Crystal; Space group; System; Method; Remark; Volume [Å³/atom]; experiment
Au7In2Ga2; C2/m; -0.5% biaxial strain in the (001) plane; HSE06; -; 19.9; -
TiFe4Ir; F-43m; +1.2% uniaxial strain along [001]; PBEsol; -; 11.9; -
Cu2S3SiTeZn; P1; -; PBEsol; -; 19.5; -
NiO3Sc; R-3c; -; PBEsol; doubtful; 9.5; -
tellurium; P3121; uniaxial [0001] strain of +1.2%; BLYP; -; 41.7; unstrained Te (P3121): volume = 34.00 Å³/atom (diffraction)
ordered PbS0.25Te0.75; R-3m; biaxial ε∥ = -3%, (0001) plane; PBEsol; -; 30.4; -
B2MgTe4; I4/m; -; PBEsol; -; 25.2; -
Ba2NiO3F; P4/nmm; -; r2SCAN+rVV10; -; 15.0; -
LaLuO3; Imma; -; r²SCAN; -; 14.8; -
ZrTi3B2; P1; P1 order with 41% unlike pairs; PET-OMat-S (machine-learned potential); -; 14.1; -
InScSe3; P2/m; -; r²SCAN; -; 31.2; -
CrCsO8S2; P-3; -; OFR2; -; 14.5; -